DFT results

PbFCl-type LaSF by r²SCAN+rVV10 → volume 18.9 Å³ per atom; vs experiment: volume = 19.09 Å³/atom (diffraction)
Sr(OH)Br (C2/m, no. 12) by DFT (r2SCAN) → volume 20.8 Å³ per atom
CsLiY2O4 (R3m, no. 160) by DFT (r2SCAN) → volume 15.6 Å³ per atom
CdSO4 (Cmcm, no. 63) by DFT (r2SCAN) → volume 12.2 Å³ per atom; vs experiment: CdSO4 (Pmn21): volume = 12.12 Å³/atom (diffraction)
KY2CuTe4 (P2/m, no. 10) by DFT (r2SCAN) → volume 31.8 Å³ per atom
Ac2RuIn (Pmmn, no. 59), spin-restricted by r²SCAN+rVV10 → volume 30.6 Å³ per atom
LaCuAsP (P4/nmm, no. 129) by DFT (PBEsol) → volume 19.1 Å³ per atom
TaW (P4/nmm, no. 129) by DFT (PBE) → volume 17.1 Å³ per atom
Ba13Pd2Pt5 (C2/m) by r²SCAN+rVV10 → volume 43.1 Å³ per atom
CsBiCl6 (R-3, no. 148) by vdW-DF3-opt2 → volume 29.5 Å³ per atom
pararammelsbergite (NiAs2) by DFT (r2SCAN) → volume 16.0 Å³ per atom; vs experiment: volume = 15.86 Å³/atom (diffraction)
rock-salt NaH by DFT (r2SCAN) → volume 13.8 Å³ per atom; vs experiment: volume = 14.53 Å³/atom (diffraction)
CsRb3Zn2O3(O2) (Cm, no. 8) by DFT (r2SCAN) → volume 19.9 Å³ per atom
TiVRe2 (Fm-3m, no. 225) by r²SCAN+rVV10 → volume 14.2 Å³ per atom
cubic Laves phase ZrW2 by DFT (PBE) → volume 18.7 Å³ per atom; vs experiment: volume = 18.36 Å³/atom (diffraction)
CsRh2Sb2 (I4/mmm, no. 139) by DFT (r2SCAN) → volume 28.1 Å³ per atom
Mg2BeF6 (P-31m, no. 162) by DFT (r2SCAN) → volume 9.3 Å³ per atom
Hf2Bi (C2/m, no. 12) by r²SCAN+rVV10 → volume 23.9 Å³ per atom
TaW3B4 (Amm2, no. 38) by DFT (r2SCAN) → volume 10.5 Å³ per atom
BaPaRhIr (Pmmn, no. 59) by DFT (r2SCAN) → volume 26.5 Å³ per atom
Ba2LaYPd4 (Pmm2, no. 25) by DFT (r2SCAN) → volume 27.7 Å³ per atom
LaThPbSb (Pmm2, no. 25) by DFT (PBEsol) → volume 33.0 Å³ per atom
CaPb2I6 (R-3m, no. 166) by rev-vdW-DF2 → volume 41.7 Å³ per atom
TlNbOCl4 (C2, no. 5) by r²SCAN+rVV10 → volume 23.8 Å³ per atom